When Mg5BaAs4 (space group P-3m1) is calculated with r2SCAN+rVV10, the net magnetic moment μ is 0.00 μ_B/atom. We ran HSE on MgV2O5 (space group Cmcm) and found that its calculated E_g^dir is 3.88 eV, its mass density is 3.40 g/cc and its ΔE vs. competing phases is -3 meV/atom. Measurements on SnSe (Pnma) find a thermal conductivity of 0.99 W/(m K) (polycrystal, 295 K, less the electrons' part, laser flash) and a thermal conductivity of 1.9 W/(m K) (single crystal, along c, 300 K, total). We ran r2SCAN+rVV10 on α-stannous selenide and found that its r2SCAN-BTE κ_l ∥ a at 300 K is 0.93 W/(m K), its κ_L along c at 300 K (r2SCAN-BTE) is 1.43 W/(m K), its phonon MFP at 50% of cumulative κ_L at 300 K from the Boltzmann transport equation with r2SCAN is 13.1 nm, its four-phonon scattering rate of heat-carrying phonons normalized to their total rate at 300 K (Boltzmann equation, r2SCAN functional) is 16.0 % and its maximum over directions of the lattice thermal conductivity (LTC) at 300 K using r²SCAN with a dispersion correction is 2.9 W/(m K). We ran r²SCAN on Nb7B4C4 (space group Immm) and found that its r2SCAN resistivity of a square wire of width 8 nm at 300 K, including any spin-orbit correction is 37.4 micro-ohm cm, its electron transport relaxation time τ_tr at 300 K (Drude model, r2SCAN, incl. any SOC correction) is 12.0 fs, its r2SCAN Ziman electron-phonon resistivity at 77 K, SOC-corrected where applicable is 2.92 micro-ohm cm, its r²SCAN intraband plasma frequency with spin-orbit coupling correction, if any is 3.83 eV, its temperature coefficient of the phonon-limited resistivity at 300 K (r2SCAN, with any spin-orbit correction) is 0.421 % per K and its resistivity along the most resistive direction divided by that along the least resistive (r²SCAN, any spin-orbit correction included) is 3.24. When SnHgNa2Se4 (space group I-4) (carriers: electrons) is calculated with HSE06 with spin-orbit coupling where it matters, the electron effective mass m* is 0.25 m_0. When FeBrCl2 (space group C2/c) is calculated with r2SCAN+U+rVV10, the heat of formation is -0.85 eV/atom. As measured, PdSe2 (Pbca) has a density of 6.77 g/cm³ (distorted pyrite-type orthorhombic). We ran HSE06+D3 on orthorhombic PdSe2 (space group Pbca) and found that its calculated E_g^dir is 1.17 eV, its mass density is 7.02 g/cc and its ΔE vs. competing phases is -57 meV/atom. We ran HSE on SnZn2SiN4 (space group Pc) and found that its calculated E_g^dir is 2.98 eV. When CsCl-type MgLu is calculated with r²SCAN, the net magnetic moment μ is 0.00 μ_B/atom. We ran Slack's formula on r2SCAN+U's elastic constants on copper(II) metavanadate (space group P-1) and found that its Slack-model lattice thermal conductivity κ_L at 300 K is 4.17 W/(m K). When the (021) surface of Cu2SiTe2Se (space group Cmc21) is calculated with r2SCAN+rVV10 (remark: may be polar), the E_surf is 0.46 J/m^2. We ran phonons at Γ and the response to a field (r2SCAN+rVV10) on IrTe6Cl3 (space group R-3c) and found that its DC dielectric constant specified in the AMSET settings is 27.5 and its effective polar phonon energy is 18 meV. Measurements on ScCuSe2 (trigonal, P-3) find a density of 5.39 g/cm³ (X-ray). We ran r²SCAN on ScCuSe2 (space group R3m) and found that its mass density is 5.19 g/cc, its ΔE vs. competing phases is 15 meV/atom and its cohesive energy E_c is 4.52 eV/atom. When CuGa3As2Te2 (space group C2) is calculated with r2SCAN+rVV10, the net magnetic moment μ is 0.00 μ_B/atom. When V3SCl7 (space group P3m1) is calculated with r2SCAN+rVV10, the shear modulus is 16 GPa and the modulus of elasticity in tension is 40 GPa. We ran r2SCAN+rVV10 on CsNa2AsO4 (space group I-42m) and found that its r2SCAN-BTE κ_l ∥ a at 300 K is 1.83 W/(m K), its κ_lat,b (300 K, BTE, r2SCAN) is 1.83 W/(m K), its κ_L along c at 300 K (r2SCAN-BTE) is 1.49 W/(m K), its phonon MFP at 50% of cumulative κ_L at 300 K from the Boltzmann transport equation with r2SCAN is 8.0 nm, its average LTC at 300 K excluding isotope scattering, from r2SCAN Boltzmann transport calculations is 1.71 W/(m K) and its four-phonon scattering rate of heat-carrying phonons normalized to their total rate at 300 K (Boltzmann equation, r2SCAN functional) is 15.0 %. When Mn7P6O24 (space group P-1) is calculated with r2SCAN+U, the phonon mean free path at 50% cumulative lattice thermal conductivity at 300 K (BTE, r2SCAN+U) is 1.8 nm and the r2SCAN+U BTE 4ph share of heat-carrying phonon scattering at T = 300 K is 15.0 %. We ran vdW-DF-cx on Mo2TeSe3 (space group P3m1) and found that its mass density is 7.28 g/cc and its ΔE vs. competing phases is 19 meV/atom. When Zr4RhAg (space group P4/mmm) is calculated with G0W0 from r2SCAN, the inelastic lifetime τ of 2 eV electrons in the G0W0 approximation is 5.8 fs, the inelastic mean free path of electrons at 2 eV from one-shot GW is 1.8 nm, the inelastic mean free path of electrons at 5 eV from one-shot GW is 0.5 nm, the quasihole lifetime at 2 eV from one-shot GW is 3.9 fs and the hole λ_inel (2 eV, G₀W₀) is 1.3 nm. We ran r²SCAN on Ho2Pd6Be (space group Fm-3m) and found that its V/N is 16.1 Å3/atom. We ran r2SCAN+rVV10 on a (0001) slab of HgSb2 (space group P-3m1) and found that its E_surf is 0.44 J/m^2. In the lab, HgNO3 (P21) shows a volume of 15.12 Å³/atom (diffraction). We ran rev-vdW-DF2 on mercury(I) nitrate (space group P21) and found that its V/N is 15.6 Å3/atom. When AgAsO2 (space group C2) is calculated with HSE, the p-type Fermi surface complexity factor calculated with the HSE06 hybrid functional is 2.0, the HSE06 hole effective mass along the lightest direction is 1.13 m_0, the maximum effective mass of holes over all directions with the HSE06 hybrid functional is 6.59 m_0, the smallest HSE06 direct gap between the top two valence bands near the band edge is 0.64 eV, the assured HSE06 complexity factor for holes is 2.0 and the assured valence-band density of states effective mass at the HSE06 level is 2.72 m_0. When Al2MnCr3 (space group P4mm) is calculated with r2SCAN, with independent particles, the film extinction coefficient at 248 nm is 2.41 and the real part of the film's complex refractive index at 248 nm is 1.88.